Simulation summary

With SOGGA11, we obtain for SnLa3N2 (I4/mmm, no. 139) a volume of 24 Å³/atom.

Calculations on PtRhCaSi2 (I-4m2, no. 119) with PBEsol yield a reflectance at 589 nm of 53.08 %, a refractive index at 589 nm of 2.197, an extinction coefficient at 589 nm of 2.917, a refractive index at 193 nm of 1.756 and an extinction coefficient at 193 nm of 1.704.

Calculations on C10H34N4Na2O22P4 (P-1) with r2SCAN yield a computed band gap of 4.7 eV.

With PET-MAD-S 1.6 (machine-learned potential), we obtain for InAg2CuLa4 (R-3m, no. 166) an elastic constant C44 of 12.68 GPa, a Poisson's ratio (Hill average) of 0.390, a longitudinal speed of sound in a polycrystal of 3.086 km/s, a transverse speed of sound in a polycrystal of 1.311 km/s and an elastic Debye temperature of 146.8 K.

With PBEsol+SOC, we obtain for ScGaBr6 (Fm-3m) a mean electron mass of 0.20 m_e.

Calculations on U2N2Te (I4/mmm, no. 139) with BEEF-vdW yield a net moment of 0.8 μB/atom.

With HSE12, we obtain for Mn3NP (Cmcm, no. 63) (ferromagnetic (100) sheets with alternating magnetization) a density of states within about 0.4 eV of the Fermi level of 0.147 states/eV per atom, a largest spin moment on one atom of 4.221 μB and an energy relative to the ferromagnetic start of -349.9 meV per Mn atom.

Calculations on tungsten diarsenide (C2/m, no. 12) with r2SCAN yield a lattice constant a of 9.080 Å, a lattice constant b of 3.351 Å, a lattice constant c of 7.716 Å, a density of 10.84 g/cm³, a mean distance to the nearest neighbour of 2.544 Å and a β of the conventional cell of 119.4 °. In the lab, it shows a = 9.085, b = 3.318, c = 7.69 Å (powder, X-ray diffraction, on the paper's own axes).

With r2SCAN, we obtain for ZrVCu2Ga4 (P4mm) (-1.5% uniaxial strain along [100]) a volume of 15 Å³/atom.

Calculations on Pd9NiAg2 (P4/mmm) (-1% biaxial strain in the (001) plane) with PBEsol yield a density of states within about 0.4 eV of the Fermi level of 1.264 states/eV per atom, a spin polarisation near the Fermi level of -20.16 %, an energy relative to the unstrained cell of 1.621 meV/atom and a mean in-plane stress, positive in tension of -1.725 GPa.

Calculations on MnFe4Pt3Pd4 (Pmmm) (+1.5% shear strain between [100] and [010]) with HSE12s (remark: not the ground state) yield a computed band gap of 0.0 eV.

Calculations on NbCu3S3Se (R3m, no. 160) with PBEsol yield an energy of formation of -0.6 eV/atom.

Calculations on Hg2Pb3S4Te (R3m, no. 160) with PET-MAD-S 1.6 (machine-learned potential) yield a volume of 26 Å³/atom.

Calculations on CsRbCu2F6 (I422) with PBEsol+DMFT yield a largest lasting moment of a d shell in the paramagnet of 0.955 μB and a largest instantaneous moment of a d shell of 0.982 μB.

Calculations on AlInIr2Ti2Mg2 (P-4m2, no. 115) (+1% biaxial strain in (001), no Poisson relaxation) with PBEsol (remark: doubtful) yield a mean electron mass of 1.68 m_e.

Calculations on Cu2ZrS3 (P21/m) with DD-RSH-CAM yield a computed band gap of 1.6 eV.

With r2SCAN, we obtain for Ga2RuIr (Fm-3m) a bulk modulus of 239 GPa.

Calculations on NpBaO3 (Pm-3m, no. 221) with TM yield an energy of formation of -3.0 eV/atom.

With r2SCAN-L, we obtain for ordered Cd0.5Zn0.5O (I-42d, no. 122) (remark: doubtful: it includes the strain energy of another functional's geometry) an energy of formation of -1.4 eV/atom.

With PBEsol, we obtain for NaLiRu2O6 (C2) a density of states within about 0.2 eV of the Fermi level of 0.400 states/eV per atom.

With LDA, we obtain for Mg2Cd2ZnTe5 (R3m) a density of states within about 0.2 eV of the Fermi level of 0.356 states/eV per atom.

Calculations on HgPb2Se2Te (Cm, no. 8) with PBEsol yield a density of 8.507 g/cm³, a mean distance to the nearest neighbour of 2.816 Å, a lattice constant a of 18.09 Å, a lattice constant b of 4.421 Å, a lattice constant c of 4.511 Å and a β of the conventional cell of 103.0 °.

Calculations on FeCo (Pnma, no. 62) with PBEsol yield an energy of formation of 0.1 eV/atom.

Calculations on chalcopyrite silver aluminum selenide with PBEsol yield a volume of 24 Å³/atom. Measurements on it find a volume of 23.83 Å³/atom (diffraction).